First-principles data

crystal & space group & case & expt. & theory & remark & result \\
\hline
PdPt$_{2}$Bi$_{2}$ & R$\bar{3}$m & (0001)-plane biaxial strain: -2% & - & LDA & - & density of states within about 0.2 eV of the Fermi energy 0.411 states/eV per atom; strain energy per atom 9.110 meV atom⁻¹; average in-plane normal stress (+ tensile, − compressive) -3.456 GPa \\
BaHSI & P6$_{3}$mc & - & - & WC & - & ΔH$_{f}$ -1.51 eV per atom \\
LaPb3 & R-3m & - & - & r²SCAN & - & maximum phonon frequency at Γ (simulation cell) 115.1 cm^-1 \\
KCdSb & P6$_{3}$/mmc & - & - & HSE06 & - & calculated lowest direct bandgap 0.719 eV \\
CuBS$_{2}$ & I$\bar{4}$2d & +3% strain applied along the [001] axis & CuBS2 (I-42d): optical gap = 3.61 eV (at an unstated temperature, by diffuse reflectance, on a powder) & AK13 & - & calculated band gap E$_{g}$ 2.36 eV \\
Sr₂OIBr & Ima2 & -0.75% isotropic strain within the (100) plane & - & r2SCANh & - & calculated band gap E$_{g}$ 4.83 eV \\
Al$_{3}$BN$_{2}$P$_{2}$ & P$\bar{4}$m2 & - & - & PBEsol+D3(BJ) & doubtful: the gap is so narrow that the bands may be inverted & m$_{e}$* 0.37 m_0 \\
YAg2GaS4 & I-4 & - & - & MACE-MPA-0 (machine-learned potential) & - & ΔH$_{f}$ -0.84 eV per atom \\
TaPtCu$_{4}$ & F$\bar{4}$3m & - & - & r²SCAN & - & density of states within about 0.2 eV of the Fermi energy 0.514 states/eV per atom \\
TiTaMo$_{6}$ & Amm2 & - & - & EAM (force field) & - & B$_{0}$ 228 GPa \\
Ga3AlP2Bi2 & R3m & - & - & PET-OMat-S (machine-learned potential) & - & volume 26.9 Å³ per atom \\
TaNi$_{2}$Al & Fm$\bar{3}$m & at the lattice parameters of HfNi$_{2}$Al & - & PBEsol & - & magnetic moment per atom 0.00 μB/atom \\
SrPtP$_{2}$ & P2/m & - & - & r²SCAN & - & ΔH$_{f}$ -1.04 eV per atom \\
Ir3Zn & P-6m2 & on the lattice of Co3Zn & - & PBEsol & without LO-TO splitting & maximum zone-center phonon frequency (no LO-TO splitting) 422 cm^-1 \\
InGa$_{3}$Sb$_{4}$ & R3m & - & - & PBEsol & - & B$_{0}$ 48 GPa \\
HfPd$_{3}$Zn$_{2}$ & P4/mmm & - & - & SevenNet-l3i5 (machine-learned potential) & - & volume 16.0 Å³ per atom \\
KZnSH & R-3m & - & - & PBEsol & without LO-TO splitting & maximum zone-center phonon frequency (no LO-TO splitting) 1659 cm^-1 \\
Sn$_{6}$SiO$_{8}$ & F$\bar{4}$3m & - & - & r²SCAN & - & m$_{e}$* 0.47 m_0 \\
MoO3-II & P21/m & +1.5% uniaxial strain along [001] & unstrained MoO3 (Pnma): volume = 12.68 Å³/atom (diffraction) & optB88-vdW & - & volume 12.8 Å³ per atom \\
BaAuAgSn2 & F222 & - & - & HSE06 & - & density of states within about 0.4 eV of the Fermi energy 0.335 states/eV per atom; maximum phonon frequency at Γ (simulation cell) 160.6 cm^-1 \\
ZrSn$_{2}$S$_{2}$Se$_{4}$ & P3m1 & -1.2% strain applied along the [0001] axis & - & r2SCAN+D3(BJ) & - & strain energy per atom 0.361 meV atom⁻¹; axial stress under uniaxial loading (tensile positive) -0.388 GPa \\
BaLu$_{2}$O$_{4}$ & Fd$\bar{3}$m & - & - & optB88-vdW & doubtful: it includes the strain energy of another functional's geometry & ΔH$_{f}$ -3.59 eV per atom \\
Al3GaP2As2 & Amm2 & +1.6% uniaxial strain along [100] & - & r2SCAN+D3(BJ) & - & lowest zone-center optical phonon frequency (negative if imaginary) 81.62 cm^-1; mean electronic dielectric constant ε$_{∞}$ 8.364; static refractive index n(0) averaged over directions 2.892 \\
BaSrCa$_{2}$O$_{2}$Te$_{2}$ & P3m1 & (0001)-plane biaxial strain: +3.6% & - & LDA & - & mean electronic dielectric constant ε$_{∞}$ 4.620; static refractive index n(0) averaged over directions 2.150; refractive index difference n$_{e}$ − n$_{o}$ -0.021 \\
KLiNb$_{2}$O$_{6}$ & R3 & - & - & AM05 & doubtful & directionally averaged hole effective mass (harmonic mean) 1.596 m_0 \\
Mg$_{2}$Cd$_{2}$Se$_{3}$Te & Pm & - & - & PBEsol & doubtful & static dielectric constant ε$_{0}$ 9.2 \\
cadmium(II) telluride (CdTe) & - & external pressure of 1 GPa & CdTe (F-43m) at ambient pressure: Poisson's ratio = 0.4, Debye temperature = 158 K; CdTe (zincblende, F-43m) at ambient pressure: longitudinal speed of sound = 3.4 km/s (300 K), transverse speed of sound = 1.7 km/s (300 K) & PBEsol & - & Poisson's ratio (Hill) 0.366; polycrystalline longitudinal sound velocity 3.284 km/s; transverse acoustic velocity v$_{T}$ in polycrystalline form 1.509 km/s; Θ$_{D}$ (elastic) 157.1 K \\
D022 tantalum trialuminide & I4/mmm & (100)-plane biaxial strain: -1% & - & r²SCAN & without LO-TO splitting & maximum zone-center phonon frequency (no LO-TO splitting) 374 cm^-1 \\
Li$_{4}$CuPBrCl & Imm2 & - & - & PET-OMat-S (machine-learned potential) & - & lowest zone-center optical phonon frequency (negative if imaginary) -83.99 cm^-1 \\
Ga$_{4}$AlN$_{5}$ & I$\bar{4}$m2 & - & - & r²SCAN & - & cell parameter a 3.168 Å; c 22.36 Å; density ρ 5.562 g cm⁻³; average nearest-neighbor distance 1.933 Å; shortest center-to-vertex distance in the Al coordination polyhedron 1.897 Å; longest Al–neighbour distance in the first coordination sphere 1.897 Å \\
magnesium boronitride (Mg$_{3}$BN$_{3}$) & P4/mmm & (001)-plane biaxial strain: +2% & - & LDA & - & strain energy per atom 6.676 meV atom⁻¹; average in-plane normal stress (+ tensile, − compressive) 5.486 GPa \\
SrCaO$_{2}$ & I4$_{1}$/amd & - & - & MACE-MPA-0 (machine-learned potential) & - & stiffness matrix element C44 64.02 GPa; Poisson's ratio (Hill) 0.221; polycrystalline longitudinal sound velocity 6.513 km/s; transverse acoustic velocity v$_{T}$ in polycrystalline form 3.900 km/s; Θ$_{D}$ (elastic) 511.3 K \\